Calculated properties

Q: What does r²SCAN give for cubic thorium(IV) selenide (ThSe2) (Fm-3m)?
A: The V/N is 28 Å^3/atom.
Experimentally, ThSe2 (Pnma) has a volume of 25.41 Å³/atom (diffraction).

Task: estimate the r²SCAN result for tetragonal La3NiN3 (P4/mmm).
Answer: V/N 18 Å^3/atom

Task: estimate the r²SCAN result for Ni2GaAl2Ge (P-4m2).
Answer: V/N 15 Å^3/atom

Task: estimate the r²SCAN result for cubic YAgS2 (Fd-3m).
Answer: V/N 22 Å^3/atom